DFT (LDA) gives pseudobrookite-type Al2TiO5 (under uniaxial strain of -2.4% in the [010] direction) a computed band gap of 2.90 eV.
DFT (r2SCAN) predicts that MgPb2SnSeS3 (Pm, No. 6) has a computed band gap of 0.15 eV.
HSEsol gives InAuSn (F-43m) (on the lattice of InNiSn) a computed band gap of 0.00 eV.
hybrid DFT (HSE06) gives MgSc2HfO6 (R3, No. 146) a computed band gap of 6.38 eV.
hybrid DFT (HSE06) predicts that Hf5In (P4/mmm, No. 123) has a computed band gap of 0.00 eV.
DFT-PBEsol predicts that Lu2O2HF (R3m, No. 160) has a computed band gap of 3.98 eV.
PBEsol+DMFT gives BaPdO3 (P6322, No. 182) a computed band gap of 2.61 eV.
hybrid DFT (HSE06) predicts that Au4SrAs2 (R-3m, No. 166) has a computed band gap of 0.00 eV.
HSE12s gives ordered Si0.5Ge0.5 (P-4m2, No. 115) (+3% strain along the [100] axis, no transverse cell relaxation) a computed band gap of 0.76 eV. When Si0.5Ge0.5 (alloy, amorphous) is measured, the optical gap is 1.45 eV (film, hydrogenated a-Si,Ge:H, about 50 at.% Ge, glow discharge, Tauc plot).
DFT (r2SCAN) gives wurtzite MgTe (under +1.5% shear between [11-20] and [0001]) a computed band gap of 3.12 eV. As measured, unstrained MgTe (β, wurtzite, P63mc) has a band gap of 3.49 eV (direct).
hybrid DFT (HSE06) predicts that HgSnGaF6 (P3) has a computed band gap of 0.00 eV.
PBE0 gives AgCa2GaSe4 (I-42m, No. 121) a computed band gap of 2.97 eV.
HSE03 gives PtIr2Cu3 (P-6m2, No. 187) ((0001) in-plane biaxial strain of +2.25%) a computed band gap of 0.00 eV.
sX-LDA gives ordered Ga0.25Al0.75N (P-4m2, No. 115) a computed band gap of 4.20 eV. In the lab, Ga0.25Al0.75N (alloy, wurtzite, P63mc) shows a band gap of 5.25 eV (film, 300 K, deep-UV photoluminescence).
hybrid DFT (HSE06) predicts that ordered IrSbTe0.25Se0.75 (R3, No. 146) has a computed band gap of 1.67 eV.
HSE12 predicts that Fr6Se2IBr (P-6m2) has a computed band gap of 2.40 eV.
hybrid DFT (HSE06) gives Sr3Al2P4 (C2/c, No. 15) a computed band gap of 1.98 eV.
rev-vdW-DF2 gives TaTiZnGa (I-4m2) a computed band gap of 0.00 eV.
DFT (LDA) gives AgAlSiTeSe3 (P1) a computed band gap of 1.70 eV.
DFT-PBEsol predicts that ordered Mg0.25Hg0.75S0.5Te0.5 (Amm2, No. 38) has a computed band gap of 0.00 eV.
LAK gives Sc2HfCu (P4/mmm, No. 123) (under uniaxial strain of -0.5% in the [001] direction) a computed band gap of 0.00 eV.
DD-PBE0 predicts that ordered CaS0.5Se0.5 (R-3m, No. 166) (+1.5% strain along the [0001] axis, no transverse cell relaxation) has a computed band gap of 3.37 eV.
DFT (r2SCAN) gives Cu2MnSiSe4 (I-42m, No. 121) ((001) in-plane biaxial strain of +1.6%) a computed band gap of 0.93 eV.
DFT-PBEsol gives CaMgIn2 (Fm-3m, No. 225) a computed band gap of 0.00 eV.
DD-r2SCANH+SOC gives KAgF2 (R-3m, No. 166) a computed band gap of 6.43 eV.
hybrid DFT (HSE06) gives Sn4Si3C (P3m1, No. 156) (+2.25% (0001) biaxial strain, out-of-plane dimension fixed) a computed band gap of 0.00 eV.
DSH+SOC predicts that Ba2AuO2Cl (R-3m, No. 166) (+2% (11-20) biaxial strain, out-of-plane dimension fixed) has a computed band gap of 5.05 eV.
DSH gives ordered CsSbS0.5Te1.5 (P1, No. 1) a computed band gap of 2.34 eV.
hybrid DFT (HSE06) predicts that La2Ni3Ge (R-3m, No. 166) (remark: doubtful: it relaxed to a cell whose proportions differ from the given one's by over 8%) has a computed band gap of 0.00 eV.
r2SCAN+SOC predicts that Hf2NbAlC4 (Pmmm, No. 47) (in the Hf2ZrAlC4 lattice) has a computed band gap of 0.00 eV.
hybrid DFT (HSE06) predicts that BeZnSi2P4 (I-4, No. 82) has a computed band gap of 1.98 eV.
GW (G0W0 from r2SCAN) gives bct Si (I4/mmm, No. 139) (at 4 GPa) a computed band gap of 0.68 eV. As measured, Si (Fd-3m) at ambient pressure has a band gap of 1.1 eV (bulk).